Calculations on TaPtSi (F4̄3m) (on the lattice of TaNiSi) with MACE-MPA-0 (machine-learned potential) (remark: without LO-TO splitting) yield a maximum zone-center phonon frequency (no LO-TO splitting) of 335 cm⁻¹. With PET-MAD-S 1.6 (machine-learned potential), we obtain for pyrite-type RuS₂ (Pa3̄) a longitudinal sound speed in the polycrystalline material of 7.218 km/s, a S-wave velocity of the polycrystalline material of 4.327 km/s and a Debye temperature from elastic constants of 578.0 K. With DFT (PBEsol), we obtain for Ge₂BiSbSe₅ (R3m) (+0.5% biaxial strain in the (0001) plane) (remark: doubtful: the gap is so narrow that the bands may be crossed or inverted) a calculated band-gap energy of 0.0 eV. With DFT (PBE), we obtain for Ge₅Si₉ (R3m) (-1.5% biaxial strain in the (10-10) plane) (remark: doubtful: the gap is so narrow that the bands may be inverted) a conduction-band effective mass of 0.29 m0. With MACE-MPA-0 (machine-learned potential), we obtain for ordered Co₂Ge₀.₅Sn₀.₅ (P6̄m2) a cell volume per atom of 13 A^3/atom. With rev-vdW-DF2, we obtain for SnGeSc₂Te₅ (R3m) a calculated band-gap energy of 0.0 eV. As measured, Bi2Se3 (R-3m) at ambient pressure has a volume of 28.38 Å³/atom (diffraction). Calculations on rhombohedral Bi₂Se₃ (at 6 GPa) with PBE+D3 yield a cell volume per atom of 26 A^3/atom. With DFT (PBEsol), we obtain for ordered Hf₀.₅Zr₀.₅O₂ (Pc) (+2% biaxial strain in the (010) plane) a conduction-band effective mass of 1.95 m0. Calculations on ordered Hg₀.₅Zn₀.₅S₀.₅Se₀.₅ (P3m1) with DFT (PBEsol) yield a cell volume per atom of 24 A^3/atom. Experiment gives SiO2 (amorphous) an electron mass of 0.5 m_e (film, tunnelling effective mass, thermally grown thin oxide, Fowler-Nordheim tunnelling). With DFT (PBE), we obtain for α-quartz SiO2 (P3121) a conduction-band effective mass of 0.50 m0. With rev-vdW-DF2, we obtain for CsCl-type IrAl a mean carrier speed at the Fermi energy of 4.461 10⁵ m/s, a Voigt–Reuss–Hill shear modulus of 92.48 GPa, a VRH Young's modulus of 244.6 GPa, an elastic modulus C11 of 303.9 GPa, an elastic modulus C12 of 192.8 GPa and an elastic modulus C44 of 130.1 GPa. With WC, we obtain for SnBi (Cmce) a D(E) averaged from about 0.2 eV below to about 0.2 eV above E_F of 0.557 states/eV per atom. Calculations on GeSi₂N₄ (P2₁/m) (+0.8% biaxial strain in the (001) plane) with GFN1-xTB (tight binding) yield a calculated band-gap energy of 3.6 eV. With DFT (PBE), we obtain for a two-dimensional (2D) nanosheet of HfSe₂ (+1.6% biaxial strain in its plane) a min. optical phonon freq. at Γ (imag. as negative) of 86.24 cm⁻¹. With DFT (PBEsol), we obtain for KLaSn₂O₆ (P4/mmm) (+1% uniaxial strain along [001]) a conduction-band effective mass of 0.20 m0. With DFT (PBEsol), we obtain for TaNbVN3 (P-6) (+2% biaxial strain in the (11-20) plane) an E(ε) − E(0) of 14.55 meV per atom and a mean in-plane stress σ_∥ (positive = tensile) of 10.97 GPa.